| Compound | Symmetry | System | Theory | Remark | VBM depth below vacuum [eV] | measured |
|---|---|---|---|---|---|---|
| sphalerite-type cadmium(II) telluride (110) surface | - | 11.3 Å film | LDA | - | 5.38 | ionisation energy = 5.8 eV ((110) face) |
| trigonal ordered Sn0.25Si0.75 (11-20) surface | #156 | 4.0 Å film, hydrogen-capped | PBE | - | 5.44 | - |
| monoclinic CdNi2Br6 | #12 | 2D sheet, 2 layers | rev-vdW-DF2 | - | 6.29 | - |
| cubic diamond (carbon) | - | (110) slab, 20.1 Å film, hydrogen-capped | r2SCAN | - | 2.97 | - |
| rhombohedral ordered Si0.5Ge0.25Sn0.25 (11-20) surface | #160 | 10.3 Å film, hydrogen-capped | PBE+D3(BJ) | - | 4.50 | - |
| tetragonal HfZrTi2O8 (100) surface | #119 | 3.4 Å film | PBEsol | - | 7.07 | - |
| trigonal Ga2AlAs3 (11-20) surface | #156 | 8.1 Å film | PBE | - | 5.11 | - |
| monoclinic lutetium disilicate (Lu2Si2O7) | #12 | (110) slab, 15.9 Å film | PW91 | - | 6.54 | - |
| rhombohedral Ag2TaNbO6 (11-20) surface | #148 | 5.5 Å film | PBEsol | - | 5.72 | - |
| monoclinic Ge4S2SeTe | #8 | 2D sheet, 1 layer | LDA | doubtful | 5.04 | - |
| ScAlN2 | - | (11-20) film, about 8 Å thick ({110} on the underlying cubic axes), with In for the outermost Al | PW91 | - | 3.68 | - |
| Ta3N5 | Cmcm | (010) surface, 10.2 Å film | PBEsol | - | 6.18 | Ta3N5 (orthorhombic, Cmcm): ionisation energy = 6.2 eV (nanostructure, UPS) |
| CuPt-ordered In0.5Ga0.5P (11-20) surface | #160 | 8.0 Å film | r2SCAN | - | 5.54 | - |
| trigonal InGaAlAs3 (11-20) surface | #156 | 8.2 Å film | r2SCAN | - | 5.35 | - |
| Zr8S12TeSe3 | - | 2D sheet | r2SCAN | - | 6.03 | - |
| tetragonal LaSi2TaO8 (100) surface | #119 | 6.9 Å film | HSE06@PBE | - | 8.42 | - |
| LaSO | Cmce | (110) surface, 8.2 Å film | revPBE | - | 3.43 | - |
| rhombohedral Zn2PI | #160 | 2D sheet, 1 layer | PBE+D3 | doubtful | 4.47 | - |
| tetragonal platinous sulfide (101) surface | - | 12.1 Å film | PBEsol | - | 5.38 | - |
| orthorhombic PbSnO2 | #25 | 2D sheet, 2 layers | rVV10 | doubtful | 4.60 | - |
| rocksalt lithium bromide (001) surface | #225 | 10.8 Å film | LDA | - | 6.73 | - |
| B4 zinc monoxide (10-10) surface | - | 8.4 Å film | HSE06@PBE | - | 7.34 | ionisation energy = 8 eV ((10-10) face) |
| α-germanium(II) selenide | #62 | 2D sheet, 2 layers | HSE06@PBE | - | 4.79 | GeSe (orthorhombic (GeS-type, Pnma)): ionisation energy = 5.47 eV (photoemission) |
| cubic caesium hexafluoroaluminate (110) surface | #225 | 6.5 Å film | r2SCAN+rVV10 | - | 6.62 | - |
| hexagonal-diamond germanium (10-10) surface | - | 3.5 Å film, hydrogen-capped | PBEsol | - | 4.80 | - |
| aluminum(III) oxide (Al2O3) | - | film, in (0001) orientation,, about 13 Å thick | LDA | - | 6.89 | - |
| GaAlNAs | R3m | (11-20) surface, 5.3 Å film | PBE | - | 4.80 | - |
| corundum-type diindium trioxide (0001) surface | #167 | 4.8 Å film | PBEsol | - | 5.64 | In2O3 (Ia-3): ionisation energy = 8.15 eV |
| rocksalt silver monochloride (001) surface | #225 | 22.2 Å film | PBEsol | - | 5.49 | AgCl (Fm-3m): ionisation energy = 6 eV (photoemission threshold) |
| Cs3RbBr2I2 | R-3m | (10-10) surface, 6.0 Å film | PBEsol | - | 4.84 | - |
| trigonal MoSSe | #164 | 2D sheet, 2 layers | PBE+D3(BJ) | - | 5.80 | - |
| ThSiO4 | - | (110) film, about 13 Å thick, with S for the outermost O | HSE06 | - | 6.51 | - |